Simulation summary

We ran DFT (LDA) on Ge5SnSe4Te2 (Pmm2) (remark: doubtful: it includes the strain energy of another functional's geometry) and found that its E_form is -0.1 eV per atom.

We ran DFT (PBEsol) on hafnium nickel aluminum arsenide (Hf2Ni2AlAs) (I-42d) (+2% strain along [001], no Poisson relaxation) (remark: doubtful) and found that its electron effective mass m* is 0.49 mₑ.

Measurements on unstrained Ti3Sb (Pm-3n) find a band gap of 0 eV (a metal, no gap). We ran DFT (LDA) on cubic Ti3Sb (-2.4% biaxial strain in (001), no Poisson relaxation) and found that its theoretical energy gap is 0.0 eV.

When VSn2Se6 (C2/m) (+2% uniaxial strain along [010]) is calculated with r²SCAN+D3(BJ), the theoretical energy gap is 0.0 eV.